Simulation summary

When the Pd-Au compound PdAu (space group R-3m, rhombohedral) (-1.5% (10-10) biaxial strain) is calculated with DFT-PBEsol, the strain along the (10-10) plane normal is 1.875 %.
We ran DFT-r2SCAN on a 2D sheet of MoS<sub>2</sub> (molybdenum disulfide) (uniaxial Δa/a<sub>0</sub> = +1%, with a the shortest lattice vector) and found that its energy difference ΔE with respect to the unstrained lattice is 1.043 meV atom⁻¹ and its in-plane uniaxial stress (+ tensile, − compressive) is 1.248 N/m.
We ran DFT-PBEsol on orthorhombic Na3AlCSe (space group Ima2) ((001) biaxial strain, ε = -1%) and found that its maximum distance from Se to its first-shell neighbors is 3.214 Å and its strain along the (001) plane normal is 0.891 %.
When half-Heusler ZrCoBi (uniaxial strain ∥ [001]: -1%) is calculated with r²SCAN0, the computed band gap is 1.96 eV.
We ran revPBE on ordered InGa<sub>0.5</sub>Al<sub>0.5</sub>O<sub>3</sub> (space group R3, rhombohedral) (remark: doubtful: it includes the strain energy of another functional's geometry) and found that its formation energy per atom is -1.76 eV per atom.
When BaPbTi2O6 (space group Amm2) is calculated with PBEsol+U, the computed direct gap E<sub>g</sub>,dir is 3.044 eV.
When the Ru-Co-Cu-Al compound RuCoCu<sub>4</sub>Al<sub>6</sub> (space group P2/m, monoclinic) is calculated with DFT-PBEsol, the V/N is 13.5 Å³ per atom.
We ran DFT-PBEsol on Zr4Sn2CN (space group P-3m1) and found that its DOS within ~0.2 eV of E<sub>F</sub> is 0.406 states/eV per atom.
When Mo (molybdenum) (space group Im-3m, cubic) is calculated with r²SCAN+rVV10, the stiffness matrix element C44 is 110.7 GPa, the isotropic Poisson ratio (VRH) is 0.297, the v<sub>L</sub> (polycrystal) is 6.675 km s⁻¹, the transverse elastic wave velocity in the polycrystal is 3.584 km s⁻¹ and the Debye temperature from elastic constants is 477.0 K. When Mo (Im-3m) is measured, the C44 is 109.2 GPa (single crystal, 273 K), the Poisson's ratio is 0.3 (bcc, polycrystal, from sound speeds), the longitudinal speed of sound is 6250 m/s (bcc), the transverse speed of sound is 3.4 km/s (293 K) and the Debye temperature is 450 K (compiled low-temperature limit).
When ordered BaZr<sub>0.5</sub>Ti<sub>0.5</sub>O<sub>3</sub> (space group Fm-3m, cubic) (+4.5% (001) biaxial strain) is calculated with RPBE, the computed band gap is 2.07 eV. In experiments on unstrained BaZr0.5Ti0.5O3 (alloy, Pm-3m), the band gap is 3.3 eV (diffuse reflectance).
When ordered ZrW<sub>0.5</sub>Mo<sub>0.5</sub>S<sub>4</sub> (space group Pm, monoclinic) (+2% (001) biaxial strain) is calculated with PBE+D3(BJ), the V/N is 19.5 Å³ per atom.
When the Cr-Ga compound CrGa<sub>4</sub> (space group Immm, orthorhombic) is calculated with DFT-PBE (remark: not the ground state), the V/N is 18.7 Å³ per atom.
When lead zinc selenide (PbZnSe<sub>2</sub>) (space group R-3m, rhombohedral) (-3.6% (0001) biaxial strain) is calculated with revPBE+D3(BJ) (remark: doubtful: the pseudopotential, basis or grid may have caused an error), the lowest ω<sub>opt</sub>(Γ) (< 0 if imaginary) is -103.3 cm^-1.
When the Ag-Cu-Sn-Bi compound AgCuSnBi (space group P3m1, trigonal) is calculated with PET-OMat-S (machine-learned potential), the lowest ω<sub>opt</sub>(Γ) (< 0 if imaginary) is 66.93 cm^-1.
We ran DFT-PBE on hexagonal zinc selenide (+0.75% (0001) biaxial strain) and found that its computed band gap is 1.23 eV. Measurements on unstrained ZnSe (wurtzite, P63mc) find a band gap of 2.8 eV.
We ran DFT-PBE on In3P2As (space group P3m1) (remark: doubtful: the gap is so narrow that the bands may be crossed or inverted) and found that its computed direct gap E<sub>g</sub>,dir is 0.039 eV.
We ran WC on niobium zirconium tantalum oxide (NbZrTaO<sub>6</sub>) (space group P3m1, trigonal) (remark: doubtful: it includes the strain energy of another functional's geometry) and found that its formation energy per atom is -2.96 eV per atom.
We ran vdW-DF2 on the Cu-Pt compound CuPt (space group P4/mmm, tetragonal) (P = 6 GPa) and found that its mean magnitude of the group velocity on the Fermi surface is 4.325 10⁵ m/s.
When ordered W<sub>0.5</sub>Mo<sub>0.5</sub>SSe (space group Pm, monoclinic) (-3% (001) biaxial strain) is calculated with GFN1-xTB (tight binding) (remark: doubtful: it relaxed to a cell whose proportions differ from the given one's by over 8%), the V/N is 17.0 Å³ per atom.
When barium lead tin oxide (Ba<sub>2</sub>PbSnO<sub>6</sub>) (space group Fm-3m, cubic) (P = 6 GPa) is calculated with DFT (LDA), the V/N is 14.2 Å³ per atom.
We ran DFT-PBEsol on ordered Zr<sub>0.375</sub>Hf<sub>0.125</sub>Ti<sub>0.5</sub>Si (space group Pmm2, orthorhombic) and found that its DOS within ~0.4 eV of E<sub>F</sub> is 0.578 states/eV per atom.
We ran PET-OMat-S (machine-learned potential) on magnesium platinum arsenide (MgPtAs<sub>2</sub>) (space group R3m, rhombohedral) and found that its formation energy per atom is -0.10 eV per atom.
We ran DFT (LDA) on potassium cadmium antimonide (KCdSb) (space group P4/nmm, tetragonal) ((001) biaxial strain, ε<sub>∥</sub> = -3%, ε<sub>⊥</sub> = 0) and found that its energy difference ΔE with respect to the unstrained lattice is 13.79 meV atom⁻¹ and its mean in-plane stress (negative in compression) is -2.622 GPa.
We ran revPBE on a sheet of Ti2S3Se (-2% uniaxial strain along a shortest lattice vector) and found that its electron affinity (EA) is 5.72 eV.
We ran BLYP on antiperovskite Sc<sub>3</sub>BPb and found that its lowest ω<sub>opt</sub>(Γ) (< 0 if imaginary) is 101.1 cm^-1.
When ordered CdS<sub>0.5</sub>Se<sub>0.5</sub> (space group P-4m2, tetragonal) (uniaxial strain ∥ [100]: +2%) is calculated with Stillinger-Weber (force field), the lowest ω<sub>opt</sub>(Γ) (< 0 if imaginary) is 116.3 cm^-1.
We ran DFT-HSE06 on yttrium aluminum nitride (YAlN<sub>2</sub>) (space group R-3m, rhombohedral) and found that its computed band gap is 1.74 eV.
When ScBi<sub>2</sub>SbTe<sub>6</sub> (space group R3m, rhombohedral) is calculated with r²SCAN+rVV10 (remark: doubtful: it includes the strain energy of another functional's geometry), the formation energy per atom is -0.51 eV per atom.
We ran vdW-DF-cx on B<sub>5</sub>AlN<sub>6</sub> (space group P31m, trigonal) (remark: doubtful: it includes the strain energy of another functional's geometry) and found that its formation energy per atom is -1.47 eV per atom.
We ran PET-OMat-S+D3(BJ) (machine-learned potential) on ZnGeN<sub>2</sub> (zinc germanium nitride) (space group P3m1, trigonal) (+1.5% (0001) biaxial strain) and found that its lowest ω<sub>opt</sub>(Γ) (< 0 if imaginary) is 121.7 cm^-1.
When copper tin oxide (Cu<sub>2</sub>SnO<sub>4</sub>) (space group Fd-3m, cubic) is calculated with DFT-r2SCAN, the V/N is 11.3 Å³ per atom.
When ordered WSnS<sub>2.5</sub>Se<sub>1.5</sub> (space group Cm, monoclinic) is calculated with rev-vdW-DF2, the length of lattice vector a is 24.07 Å, the lattice parameter b is 3.490 Å, the c-axis length is 6.720 Å, the density ρ is 6.106 g/cm^3, the mean nearest-neighbor separation is 2.476 Å and the angle between the a and c axes of the conventional cell is 105.0 deg.